Computed values

orthorhombic NbCrLiO4 (space group Imma, No. 74) by optB88-vdW -> electronic density of states near the Fermi level (within about 0.4 eV) 0.244 states/eV per atom, spin polarization P close to the Fermi level -39.66 %, maximum local spin moment 2.481 μB
MoNbS2Se2 (space group P3m1), on the lattice of MoReS2Se2 by PBE+D3(BJ) -> electronic density of states near the Fermi level (within about 0.2 eV) 0.483 states/eV per atom
orthorhombic SbGa2P2As (space group Imm2, No. 44) by revPBE -> heat of formation 0.0 eV/atom
rhombohedral Ni3Cr (space group R-3m, No. 166) by r2SCAN -> electronic density of states near the Fermi level (within about 0.2 eV) 1.298 states/eV per atom, average Fermi velocity 2.816 10⁵ m/s, spin polarization P close to the Fermi level -39.16 %, maximum local spin moment 0.589 μB
monoclinic AlGaS3 (space group Cc, No. 9) by r2SCAN -> conduction-band effective mass 0.38 m_0
orthorhombic WMg (space group Cmmm, No. 65), (001) plane strained biaxially by +0.75% by PBEsol (remark: without LO-TO splitting) -> highest Γ-point phonon frequency 290 1/cm
tetragonal NbTaS8 (space group P422, No. 89) by vdW-DF-cx -> electronic density of states near the Fermi level (within about 0.2 eV) 0.255 states/eV per atom
HfO2 (space group P42/nmc) by PBE -> atomic volume 11 Å³/atom; vs expt.: HfO2 (P21/c): volume = 11.53 Å³/atom (diffraction)
rhombohedral SnPbS3 (space group R3m, No. 160), (0001) plane strained biaxially by +2.4% by rev-vdW-DF2 (remark: doubtful: the average over energy may be far from the value at the Fermi level itself, and can even change the other way) -> electronic density of states near the Fermi level (within about 0.2 eV) 0.175 states/eV per atom
monoclinic MoWS2Se2 (space group Pm, No. 6), (001) plane strained biaxially by +3% by GFN1-xTB (tight binding) (remark: doubtful: it relaxed to a cell whose proportions differ from the given one's by over 8%) -> theoretical minimum direct band gap 1.339 eV; vs expt.: MoWS2Se2 (alloy, P63/mmc): optical gap = 1.74 eV (nanostructure, UV-Vis absorbance)
monoclinic SrBaSb4O12 (space group P2/m, No. 10), under uniaxial strain of +2.25% in the [100] direction, other dimensions fixed by PBEsol -> conduction-band effective mass 0.40 m_0
cubic NiFe (space group Pm-3m, No. 221) by LDA (remark: doubtful: it includes the strain energy of another functional's geometry) -> ΔE relative to the CuPt-type structure 127.8 meV atom⁻¹